Calculations on a BaIrAlO6(11-20) slab in P312 (5.1-Å-thick slab) with DFT-r2SCAN yield a conduction band minimum below the vacuum level of 5.04 eV.
With DFT-HSE06, we obtain for the (100) surface of Au5Ag4 in I4/mmm (8.6 Å film) (remark: doubtful) a workfunction of 4.53 eV.
Calculations on Ni2InTe in Pbcm with DFT-r2SCAN yield a D(E) averaged from about 0.4 eV below to about 0.4 eV above EF of 0.577 states/eV per atom.
Calculations on an Y3ScC2Se2(11-20) slab in P3m1 (9.1-Å-thick slab) with DFT (LDA) yield a conduction band minimum below the vacuum level of 3.88 eV.
Calculations on Ni at the Si position in BaSi2 (barium silicide) in P6/mmm (sublattice concentration 1/24) with DFT-r2SCAN yield a D(E) averaged from about 0.4 eV below to about 0.4 eV above EF of 0.443 states/eV per atom.
With DFT-r2SCAN, we obtain for the neutral Cd vacancy in CdZn2S2Te in P3m1 (24-atom simulation cell, with respect to the elemental phases) (remark: doubtful) a formation energy of 3.25 eV.
In experiments on As2Se3 (P21/c), the formation enthalpy is -85.9 kJ/mol, or -0.178 eV per atom (at 298 K, by fluorine combustion calorimetry). With SOGGA, we obtain for As2Se3 (diarsenic triselenide) in Pnma (remark: doubtful: it includes the strain energy of another functional's geometry) a ΔHf of -0.09 eV per atom.
With DFT-r2SCAN, we obtain for the neutral Nb vacancy in Ta4Nb2C3 in P31m (27-atom simulation cell, with respect to the elemental phases) a formation energy of 5.04 eV.